DFT results

crystal & symmetry & system & theory & remark & V/N [A^3/atom] & observed \\
\hline
Ta₃Al₄ & I4/mmm, #139 & - & PBEsol & - & 16.7 & - \\
Pb₂FeTaO₆ & P4/mmm, #123 & - & WC & not the ground state & 12.6 & - \\
RuPtNi₄Si₆ & Pmm2, #25 & - & HISS+SOC & - & 11.9 & - \\
Cd5OSe4 & I-4m2 & - & MACE-MPA-0 (machine-learned potential) & - & 26.8 & - \\
Hg₃Zn₃Se₄Te₂ & Cm, #8 & +1.6% isotropic strain within the (100) plane & HSE06 & - & 28.6 & - \\
AuVS₂ & R3̄m, #166 & at p = 10 GPa & PBEsol & - & 14.9 & AuVS2 (P63/mmc) at ambient pressure: volume 16.49 Å³/atom (diffraction) \\
Zr₂NiSi & Pmmn, #59 & - & PBEsol & - & 17.0 & - \\
Ti₃Al & P6₃/mmc, #194 & -2.4% isotropic strain within the (101̄0) plane & r2SCAN & - & 16.1 & unstrained Ti3Al (P63/mmc): volume 16.72 Å³/atom (300 K, diffraction) \\